First-principles data

Within DFT-LDA, the hafnium zirconium carbide HfZr2C3 [I4/mmm] is found to have a volume of 12 Å³/atom.

Measurements on V (Im-3m) find a volume of 13.78 Å³/atom (diffraction). Within DFT-LDA, V [Im-3m] is found to have a volume of 13 Å³/atom.

In experiments on Ca1 Ga1 Ge1 H1 (P3m1), the volume is 17.90 Å³/atom (diffraction). Ca1 Ga1 Ge1 H1 [P3m1] was studied in PET-OMAD-S (machine-learned potential), where its volume equals 17 Å³/atom.

In experiments on CaF2 (Fm-3m) at ambient pressure, the volume is 13.50 Å³/atom (100 K, diffraction). Within DFT (r2SCAN), alpha-CaF2 (pressure: 4 GPa) is found to have a volume of 13 Å³/atom.

In experiments on ScSb (Fm-3m), the volume is 25.05 Å³/atom (diffraction). Within AM05, rock-salt ScSb is found to have a volume of 24 Å³/atom.

Within PET-OMAD-S (machine-learned potential), As1 In3 P1 Sb1 [Imm2] is found to have a volume of 29 Å³/atom.

When SnO2 (P42/mnm) is measured, the volume is 11.91 Å³/atom (diffraction). cassiterite (SnO2) was studied in DFT (PBE), where its volume equals 13 Å³/atom.

In experiments on unstrained TiN (Fm-3m), the volume is 9.51 Å³/atom (diffraction). rock-salt TiN [Fm-3m] (uniaxially strained by +1.2% along [001]) was studied in DFT (r2SCAN), where its volume equals 10 Å³/atom.

As measured, ScAs (Fm-3m) at ambient pressure has a volume of 20.39 Å³/atom (diffraction). rock-salt ScAs [Fm-3m] (pressure: 15 GPa) was studied in PET-OMAD-S (machine-learned potential), where its volume equals 17 Å³/atom.

In experiments on CdTe (F-43m) at ambient pressure, the volume is 34.01 Å³/atom (diffraction). Within DFT-LDA, zinc-blende CdTe [F-43m] (pressure: 2 GPa) is found to have a volume of 32 Å³/atom.

ordered K0.25Li0.75 [Fm-3m] was studied in SCAN, where its volume equals 33 Å³/atom.

Within DFT (PBEsol), Mg1 Pb2 Se2 Te1 [I4/mmm] is found to have a volume of 27 Å³/atom.